First-principles data

Measurements on PtAs2 (Pa-3) find a formation enthalpy of -176 kJ/mol (give or take 0.051, at 298 K, from decomposition pressures by torsion effusion). rSCAN predicts that platinum diarsenide (PtAs2) (Pa-3) (remark: doubtful: it includes the strain energy of another functional's geometry) has a formation energy per atom of -0.6 eV per atom. PBEsol predicts that TlYTe2 (R-3m) has a formation energy per atom of -1.0 eV per atom.